Simulation summary

Y4AuAl3 [#25]
functional: PBEsol
density of states within about 0.2 eV of the Fermi level: 0.914 states/eV per atom

CV2 [#164], -2% biaxial strain in the (11-20) plane
functional: SCAN
remark: doubtful: the average over energy may be far from the value at the Fermi level itself, and can even change the other way
density of states within about 0.2 eV of the Fermi level: 0.410 states/eV per atom

TaAu2Cu [#123]
functional: M06-SX
density of states within about 0.2 eV of the Fermi level: 0.329 states/eV per atom
mean Fermi velocity: 10.11 10⁵ m/s

Cs2Cd2PBi [P4mm], on the lattice of Cs2Cd2AsBi
functional: LDA
density of states within about 0.2 eV of the Fermi level: 0.079 states/eV per atom

MnIrNiAl [#47]
functional: PBEsol+SOC
density of states within about 0.2 eV of the Fermi level: 0.463 states/eV per atom
largest spin moment on one atom: 3.390 μB
largest orbital moment on one atom, in size: 0.033 μB

CrRh5 [#123], -1.2% uniaxial strain along [100]
functional: PBEsol
density of states within about 0.2 eV of the Fermi level: 1.123 states/eV per atom
energy relative to the unstrained cell: 2.911 meV/atom
uniaxial stress, positive in tension: -5.916 GPa

CaHgSn [#194], on the lattice of CaZnSn
functional: HSE06
density of states within about 0.2 eV of the Fermi level: 0.260 states/eV per atom

Mg2Sc6O [#225], -1.2% biaxial strain in the (001) plane
functional: BEEF-vdW
density of states within about 0.2 eV of the Fermi level: 1.077 states/eV per atom
energy relative to the unstrained cell: 2.069 meV/atom
mean in-plane stress, positive in tension: -1.309 GPa

CaNiN [#123]
functional: PBEsol
density of states within about 0.2 eV of the Fermi level: 0.493 states/eV per atom
mean Fermi velocity: 4.618 10⁵ m/s
shear modulus (Hill average): 59.51 GPa
Young's modulus (Hill average): 151.4 GPa
elastic constant C11: 150.3 GPa
elastic constant C12: 65.13 GPa

Rh2CoAl3 [#65]
functional: r2SCAN
density of states within about 0.2 eV of the Fermi level: 0.323 states/eV per atom

PdTl2F5 [#123]
functional: WC
density of states within about 0.2 eV of the Fermi level: 0.068 states/eV per atom

PtCo3Al4 [#123]
functional: vdW-DF3-opt1
density of states within about 0.2 eV of the Fermi level: 0.324 states/eV per atom

Ni3Co [#194]
functional: LDA
density of states within about 0.2 eV of the Fermi level: 1.501 states/eV per atom
spin polarisation near the Fermi level: -78.41 %
largest spin moment on one atom: 1.679 μB
magnetocrystalline anisotropy (positive for an easy axis): 0.046 meV/atom
magnetocrystalline anisotropy per volume (positive for an easy axis): 0.734 MJ/m³
orbital moment of the most magnetic element: 0.060 μB
measured: Ni3Co (alloy, Fm-3m): ordered moment 1.9 μB (for Co, neutron diffuse scattering)

WNI, 2D form
functional: PBEsol
density of states within about 0.2 eV of the Fermi level: 0.519 states/eV per atom

AlAgF6 [#148]
functional: PBEsol
remark: doubtful: the average over energy may be far from the value at the Fermi level itself, and can even change the other way
density of states within about 0.2 eV of the Fermi level: 1.314 states/eV per atom

Mo5Al2 [#166], on the lattice of Fe5Al2
functional: PBEsol
density of states within about 0.2 eV of the Fermi level: 0.490 states/eV per atom